cubic KCuIn (space group F-43m) | SevenNet-0 (machine-learned potential) (remark: without LO-TO splitting) | highest zone-center phonon: 137 cm⁻¹
trigonal Cd2SeTe (space group P3m1), +2.25% (0001) biaxial strain | LAK (remark: without LO-TO splitting) | highest zone-center phonon: 161 cm⁻¹
diamond-cubic Ge (space group Fd-3m) | DFT-LDA (remark: without LO-TO splitting) | highest zone-center phonon: 294 cm⁻¹; vs measured: highest zone-centre phonon 301 cm⁻¹ (diamond type, Raman scattering)
hexagonal BN (space group P-6m2), +3% strain along the [11-20] axis, no transverse cell relaxation | DFT-LDA (remark: without LO-TO splitting) | highest zone-center phonon: 1336 cm⁻¹; vs measured: unstrained BN (hexagonal, AA' stacking, P63/mmc): highest zone-centre phonon 1367 cm⁻¹ (infrared spectroscopy)
cubic VP (space group Fm-3m) | GGA-PBE (remark: doubtful; without LO-TO splitting) | highest zone-center phonon: 319 cm⁻¹
monoclinic ScInYGaN4 (space group P2/m) | GGA-PBEsol (remark: without LO-TO splitting) | highest zone-center phonon: 622 cm⁻¹
BiInSe3, 2D slab | GGA-PBEsol (remark: without LO-TO splitting) | highest zone-center phonon: 197 cm⁻¹
orthorhombic TiTaMo4 (space group Amm2) | EAM (force field) (remark: without LO-TO splitting) | highest zone-center phonon: 293 cm⁻¹
AlB2-type HfB2 (space group P6/mmm) | r²SCAN (remark: without LO-TO splitting) | highest zone-center phonon: 824 cm⁻¹
wurtzite InSb, -1% (0001) biaxial strain | DFT-LDA (remark: without LO-TO splitting) | highest zone-center phonon: 189 cm⁻¹; vs measured: unstrained InSb (F-43m): highest zone-centre phonon 184.8 cm⁻¹
monoclinic ZnSnO2 (space group P21/m) | rev-vdW-DF2 (remark: without LO-TO splitting) | highest zone-center phonon: 565 cm⁻¹
GeSb2Te4, 2D slab | MACE-MPA-0 (machine-learned potential) (remark: without LO-TO splitting) | highest zone-center phonon: 182 cm⁻¹